{"compound": "Ce3Tl", "space_group": "Pm-3m", "system": "+2% biaxial strain in the (001) plane", "method": "r²SCAN", "magnetization M [μB/atom]": 1.2}
{"compound": "PbMn3Cr4O12", "space_group": "Im-3", "method": "PBE+U", "magnetization M [μB/atom]": 1.1}
{"compound": "ScTiO3", "space_group": "R-3c, rhombohedral", "method": "r²SCAN", "magnetization M [μB/atom]": 0.2}
{"compound": "SrCaRu2O6", "space_group": "I-42m, tetragonal", "method": "WC", "magnetization M [μB/atom]": 0.3}
{"compound": "Pb2SbVO6", "space_group": "Pmm2, orthorhombic", "method": "PBE", "magnetization M [μB/atom]": 0.0}
{"compound": "CrSBr", "space_group": "Pmmn, orthorhombic", "method": "r²SCAN+rVV10", "magnetization M [μB/atom]": 1.0, "lab value": "saturation moment per atom 0.9167 μB (orthorhombic layered van der Waals, single crystal, in a saturating field, magnetization)"}
{"compound": "Mn2Sb2O5", "space_group": "P-3m1, trigonal", "method": "MS2", "magnetization M [μB/atom]": 1.1}
{"compound": "RuNi", "space_group": "P4/mmm, tetragonal", "system": "at the lattice parameters of RuIr", "method": "PBE", "magnetization M [μB/atom]": 0.0}
{"compound": "MnFe2", "space_group": "Fmmm, orthorhombic", "method": "PBEsol", "magnetization M [μB/atom]": 1.7}
{"compound": "CoSb2Se4", "system": "ultrathin sheet", "method": "PBEsol", "magnetization M [μB/atom]": 0.1}
{"compound": "Co2PtPd2Ni3", "space_group": "Pmm2", "method": "PBEsol", "magnetization M [μB/atom]": 0.9}
{"compound": "Li5Ni9P7", "space_group": "P-6, hexagonal", "method": "PBE", "magnetization M [μB/atom]": 0.0}
{"compound": "W5Ni4Sb4", "space_group": "I4/m, tetragonal", "method": "PBE", "magnetization M [μB/atom]": 0.0}
{"compound": "CoNiCu", "space_group": "P3m1, trigonal", "system": "under uniaxial strain of -2% in the [1-100] direction", "method": "PBEsol", "magnetization M [μB/atom]": 0.7}
{"compound": "La2RuAlO6", "space_group": "Fm-3m, cubic", "method": "SCAN", "magnetization M [μB/atom]": 0.1}
{"compound": "CoPtNi", "space_group": "Imm2, orthorhombic", "system": "uniaxial [100] strain of +1.5%, laterally clamped", "method": "PBEsol", "magnetization M [μB/atom]": 0.9}
{"compound": "Mn2TiV2O8", "space_group": "P2_1/c, monoclinic", "method": "r²SCAN", "magnetization M [μB/atom]": 0.0}
{"compound": "Ti2Si3C3Sn2", "space_group": "R3m", "method": "TPSS", "magnetization M [μB/atom]": 0.1}
{"compound": "MnFe2Si", "space_group": "Fm-3m", "system": "+1% uniaxial strain along [111]", "method": "PBE", "magnetization M [μB/atom]": 0.7, "lab value": "unstrained MnFe2Si (Fm-3m): saturation moment per atom 0.525 μB (magnetization)"}
{"compound": "Ni4N", "space_group": "Pm-3m", "system": "-1% biaxial strain in the (110) plane", "method": "PBE", "magnetization M [μB/atom]": 0.3}
{"compound": "In2MnF4", "space_group": "I4/mmm, tetragonal", "method": "LDA+U", "magnetization M [μB/atom]": 0.7}
{"compound": "Fe2Co2BC", "space_group": "Pm, monoclinic", "system": "under uniaxial strain of +1.5% in the [100] direction", "method": "PBEsol", "magnetization M [μB/atom]": 0.7}
{"compound": "MnFe3", "space_group": "P2/m, monoclinic", "system": "+3.38% [001]/[010] shear strain", "method": "AM05", "magnetization M [μB/atom]": 1.8}
{"compound": "NaEuSn", "space_group": "P6_3mc, hexagonal", "method": "PBE+U", "magnetization M [μB/atom]": 2.5}